First-principles data

PET-OMAD-S (machine-learned potential) predicts that NbTa2C3 (P-3m1) has a formation energy from the elements of -0.67 eV per atom. MEAM (force field) gives FeMn (Pm-3m) an average volume per atom of 12.0 A^3/atom. RPBE gives InMo3Se3 (P6_3/m) (remark: doubtful: it includes the strain energy of another functional's geometry) a formation energy from the elements of -0.36 eV per atom. DFT (PBE) gives Al3GaO6 (Cm) a formation energy from the elements of -2.70 eV per atom. PET-OMat-S (machine-learned potential) predicts that ZrHfN2 (P4/mmm) has an average volume per atom of 11.9 A^3/atom. SevenNet-0 (machine-learned potential) gives FeGeSi (Ima2) a lowest Γ-point phonon frequency excluding acoustic modes (imaginary reported as negative) of -80.64 cm⁻¹. DFT (PBEsol) gives VTiHf2O8 (C222) an average volume per atom of 12.4 A^3/atom. DFT (PBE) gives the (100) facet of ZrHfO4 (Cmmm) (film thickness 13.7 Å) (remark: doubtful: it includes the strain energy of another functional's geometry) a γ_surf of 0.87 J m⁻². In the lab, bulk Ga0.5In0.5Sb (alloy, F-43m) shows a band gap of 0.34 eV. DFT-LDA predicts that the (11-20) facet of GaInSb2 (P3m1) (film thickness 11.1 Å) has a computed E_g^dir of 0.837 eV. PBE+D3(BJ) predicts that a two-dimensional crystal of ZnSn3O4 (Pmm2) (2-layer slab) (remark: doubtful) has a CBM depth below vacuum of 2.75 eV. LAK gives Pa3Sb4 (I-43d) a DOS within ~0.4 eV of E_F of 2.233 states/eV per atom. PBE+D3(BJ) gives Br substituting for S in Ga4Se3S (P3m1) (1 in 4) a substitutional energy of 1.03 eV. MACE-MPA-0 (machine-learned potential) predicts that Zn2SeTe (P3m1) has a G_VRH of 21.70 GPa, an E_VRH of 56.68 GPa, a single-crystal elastic constant C11 of 79.70 GPa, a single-crystal elastic constant C12 of 38.82 GPa, a single-crystal elastic constant C13 of 26.38 GPa and a single-crystal elastic constant C33 of 95.41 GPa. rev-vdW-DF2 gives a two-dimensional crystal of α-GeSe (2-layer slab) a cleaving energy of 0.50 J m⁻². PBE+D3(BJ) gives a phosphorus substitutional on tellurium (PTe) in MoTiS2Te2 (P-6m2) (sublattice concentration 1/8) a substitutional energy of 0.41 eV. DFT (PBEsol) predicts that a neutral Sc vacancy (site 1 of 3) in YSc3AlN5 (Cm) (50-atom cell, from the pure elements) (remark: doubtful) has a defect formation energy of 9.08 eV. r2SCAN meta-GGA gives a neutral nitrogen antisite on the silicon site (NSi) (site 4 of 4) in SnGeSi4N8 (Pm) (28 atoms/cell) a cell spin magnetic moment of 1 μ_B and a maximum site-projected spin moment of 0.396 μ_B. PET-MAD-S 1.6 (machine-learned potential) predicts that Ga3InCd2S8 (C2) has a polycrystalline transverse sound velocity of 2.207 km/s and a Debye temperature from elastic constants of 254.6 K. DFT (PBEsol) predicts that neutral hydrogen at an interstitial site (H_{i}) in ZrHf3O8 (I-42m) (relative to the pure elements, supercell of 24 atoms) (remark: doubtful: it includes the strain energy of another functional's geometry) has a defect formation energy of 2.61 eV. DFT-LDA predicts that In2ZnSe4 (I-4) has a G_VRH of 20.85 GPa, an E_VRH of 53.13 GPa, a single-crystal elastic constant C11 of 55.82 GPa, a single-crystal elastic constant C12 of 33.10 GPa, a single-crystal elastic constant C13 of 29.69 GPa and a single-crystal elastic constant C33 of 55.83 GPa. PBEsol+D3(BJ) predicts that the (010) facet of Cd3SeTe2 (Imm2) (film thickness 6.7 Å) (remark: doubtful: it includes the strain energy of another functional's geometry) has a γ_surf of 0.56 J m⁻². DFT (PBEsol) predicts that the (110) facet of Ti4CN3 (P4/mmm) (film thickness 4.2 Å) has a vacuum work function of 2.93 eV. Measurements on TiSi2 (Fddd) find a work function of 3.95 eV. DFT-LDA gives the (001) surface of C49 TiSi2 (Cmcm) (7.2 Å film) a vacuum work function of 4.67 eV. DFT-LDA predicts that an indium substitutional on palladium (InPd) in NiPd (R-3m) (In doping level: 25%) has a DOS within ~0.4 eV of E_F of 1.276 states/eV per atom, a spin polarization around the Fermi energy of -35.25 % and a maximum site-projected spin moment of 0.445 μ_B. DFT-LDA gives the (11-20) surface of CSi3 (P3m1) (6.8 Å film) an ionisation energy of 4.79 eV. DFT (PBE) gives the (001) surface of MoAl12 (Im-3) (7.6 Å film) a computed bandgap of 0.00 eV. In the lab, TiO2 (P42/mnm) shows an ionisation energy of 7.67 eV (single crystal, (110) face, UPS work function plus XPS valence-band edge). WC gives the (100) surface of rutile TiO2 (P42/mnm) (9.3 Å film) an ionisation energy of 7.57 eV. SevenNet-l3i5 (machine-learned potential) gives Ga4C (R-3m) an average volume per atom of 19.6 A^3/atom. DFT (PBEsol) predicts that the (010) facet of Sb2Te3 (Immm) (film thickness 9.4 Å) has a γ_surf of 0.24 J m⁻². DFT (PBEsol) gives the (11-20) surface of CoPtCu (P3m1) (4.0 Å film) a mean NN distance of 2.415 angstrom, a film thickness (nucleus to nucleus) of 2.694 angstrom and a shortest nearest-neighbor distance of 2.160 angstrom. DFT (PBE) gives the neutral selenium vacancy (VSe) in a sheet of BiSbSeTe2 (35 atoms/cell) an out-of-plane distance between the outermost atoms of 7.185 angstrom, a mean outward relaxation of the nearest neighbours around the defect of -0.070 angstrom and a largest displacement of a host atom of 0.174 angstrom. r2SCAN+rVV10 predicts that Ge4SSe3 (Pm) has a formation energy from the elements of -0.23 eV per atom.